* Ni3Se2 (space group Cmcm, no. 63): PET-OMat-S (machine-learned potential) volume per atom 14 Å³/atom [experiment: Ni3Se2 (R32): volume = 15.22 Å³/atom (diffraction)]
* InAl3As2Sb2 (space group P3m1): rMS-RPBEl volume per atom 28 Å³/atom
* Ca2N2S (space group C2/c, no. 15): SevenNet-0 (machine-learned potential) (remark: doubtful) volume per atom 18 Å³/atom
* MgTiN2 (space group P3m1): PET-OMat-S (machine-learned potential) volume per atom 11 Å³/atom
* CsLiHgTe2 (space group I-4m2): PBEsol volume per atom 33 Å³/atom
* PuGa (space group I4/mmm, no. 139): PBEsol volume per atom 20 Å³/atom
* Co3CuAl4 (space group P4/mmm, no. 123), +2.4% [100] uniaxial strain: MACE-MPA-0 (machine-learned potential) volume per atom 12 Å³/atom
* TiVIr6 (space group P-6m2, no. 187), at 5 GPa: HSE06 volume per atom 14 Å³/atom
* scheelite-type SmAsO4, (001) biaxial strain, ε = +1.6%: PBEsol volume per atom 12 Å³/atom
* C6H8Cl2N2Pt (space group P2/c): rVV10 volume per atom 11 Å³/atom [experiment: volume = 11.66 Å³/atom (296 K, diffraction)]
* KNaMnH6 (space group I-4m2): PBEsol volume per atom 13 Å³/atom
* Al3Co (space group Immm, no. 71): PBEsol volume per atom 15 Å³/atom
* Mg4IrPtAl2 (space group P-6m2, no. 187), at 2 GPa: WC volume per atom 17 Å³/atom
* NbIrGa5 (space group P4/mmm, no. 123): PET-OMat-S (machine-learned potential) volume per atom 17 Å³/atom
* orthorhombic BaSiO3, at 3 GPa: r²SCAN volume per atom 15 Å³/atom
* VCo3 (space group Pm-3m): PBEsol volume per atom 10 Å³/atom [experiment: VCo3 (P6/mmm): volume = 11.21 Å³/atom (diffraction)]